{"formula": "Ga3Se2S", "sg": "P3m1", "case": "+1.5% (0001) biaxial strain, out-of-plane dimension fixed", "xc": "HSE06+D3", "⟨dNN⟩ [angstrom]": 2.430, "minimum distance from Ga to its nearest neighbors [angstrom]": 2.382, "maximum first-shell bond length around gallium [angstrom]": 2.459}
{"formula": "Co2Sn3", "sg": "P-3m1", "xc": "DFT-r2SCAN", "E_f [eV/atom]": 0.1}
{"formula": "MgZn4O5", "sg": "Immm", "xc": "MACE-MPA-0+D3(BJ) (machine-learned potential)", "compression modulus [GPa]": 186}
{"formula": "Pb7SnS6Se2", "sg": "C2/m", "case": "-1.5% biaxial strain in the (100) plane, other dimensions held", "xc": "GW (G₀W₀@r2SCAN)", "theoretical lowest direct bandgap [eV]": 0.380}
{"formula": "MnCoAl", "sg": "I4mm", "xc": "PET-OMat-S (machine-learned potential)", "remark": "doubtful: it relaxed to a cell whose proportions differ from the given one's by over 8%", "minimum optical phonon frequency ω_min at the Γ point (imaginary modes negative) [1/cm]": 228.2}
{"formula": "SbO2IF8", "sg": "P21/c", "xc": "PET-MAD-S 1.6+D3(BJ) (machine-learned potential)", "minimum optical phonon frequency ω_min at the Γ point (imaginary modes negative) [1/cm]": 37.19}
{"formula": "MgCdZn2Se2S2", "sg": "Cm", "xc": "DFT-PBEsol", "transverse sound velocity vt of the polycrystalline aggregate [km s⁻¹]": 2.188, "Debye characteristic temperature from elastic data [K]": 257.4}
{"formula": "GeSiO3", "sg": "Pm-3m", "xc": "HSEsol", "optical reflectivity at a wavelength of 589 nm [%]": 18.52, "n(589 nm)": 2.511, "k (589 nm)": 0.000, "n(193 nm)": 2.318, "k (193 nm)": 2.098}
{"formula": "BaAl2ZrO6", "sg": "R32", "case": "external pressure of 6 GPa", "xc": "DFT-PBEsol", "theoretical lowest direct bandgap [eV]": 3.078}
{"formula": "Mg2PtAl", "sg": "P63/mmc", "xc": "DFT-r2SCAN", "DOS within ~0.2 eV of EF [states/eV per atom]": 0.265}
{"formula": "BN", "sg": "Fmm2", "case": "under +1.5% shear between [100] and [010]", "xc": "N12-SX", "remark": "doubtful: the k-points may have missed a band edge, or a crossing of bands", "theoretical lowest direct bandgap [eV]": 6.006, "expt.": "BN (hexagonal (layered), P63/mmc): smallest direct gap = 6.42 eV (film, 300 K, photocurrent excitation spectroscopy)"}
{"formula": "Eu2AgAuAs2", "sg": "P-6m2", "case": "+1% axial strain in the [1-100] direction", "xc": "DFT-PBEsol", "theoretical band gap [eV]": 0.0}
{"formula": "pyrite-type SiN2", "case": "+1.2% axial strain in the [001] direction", "xc": "DFT-HSE06", "volumetric mass density [g/cc]": 4.281, "⟨dNN⟩ [angstrom]": 1.599, "minimum distance from N to its nearest neighbors [angstrom]": 1.457, "maximum first-shell bond length around nitrogen [angstrom]": 1.457, "strain averaged over the two transverse directions [%]": -0.180}
{"formula": "Cu2MnSnS4", "sg": "Fmm2", "xc": "SevenNet-0+D3(BJ) (machine-learned potential)", "volume per atom [Å³ per atom]": 20}
{"formula": "FePtPd2", "sg": "P3m1", "case": "in the FeCoPd2 lattice", "xc": "v2-sregTM", "theoretical band gap [eV]": 0.0}
{"formula": "Li2MgSiS2Te2", "sg": "C2", "xc": "WC", "average electron effective mass [m_e]": 0.26}